Calculated properties

According to DFT-r2SCAN, monoclinic AlIn3N4 (No. 6) has a unit cell dimension a of 5.552 Å, a unit-cell parameter b of 3.417 Å, a length of lattice vector c of 5.969 Å, a calculated density of 6.268 g/cm³, a mean nearest-neighbor separation of 2.021 Å and a conventional unit-cell parameter β of 90.23 degrees.
According to DFT-PBE, tetragonal Cu2Rh2Mn (No. 123) has a unit cell dimension a of 3.069 Å and a length of lattice vector c of 13.99 Å.
When unstrained PtTe (R-3m) is measured, a = 3.958, c = 19.819 Å (295 K, powder X-ray diffraction). At the PBE+D3(BJ) level, rhombohedral PtTe (No. 166) ((0001) in-plane biaxial strain of -1%) shows a unit cell dimension a of 3.926 Å, a length of lattice vector c of 19.93 Å, a calculated density of 12.09 g/cm³, a mean nearest-neighbor separation of 2.597 Å, a shortest Te–neighbor distance in the first coordination shell of 2.597 Å and a maximum first-shell bond length around tellurium of 2.597 Å.
At the DFT (LDA) level, monoclinic TiZrHf2N4 (No. 8) ((001) in-plane biaxial strain of -3%) shows a unit cell dimension a of 10.04 Å, a unit-cell parameter b of 3.033 Å, a length of lattice vector c of 5.554 Å, a calculated density of 11.03 g/cm³, a mean nearest-neighbor separation of 2.142 Å and a shortest Hf–neighbor distance in the first coordination shell of 2.144 Å.